Na4SnSe4 (P-421c): calculated and measured properties

Lattice constant a: calculated: DFT (PBEsol) 8.128 Å; DFT (r2SCAN) 8.16 Å | expt.: 8.167 Å (single crystal, 296 K, single-crystal X-ray diffraction)
Lattice constant c: calculated: DFT (PBEsol) 7.252 Å; DFT (r2SCAN) 7.282 Å | expt.: 7.266 Å (single crystal, 296 K, single-crystal X-ray diffraction)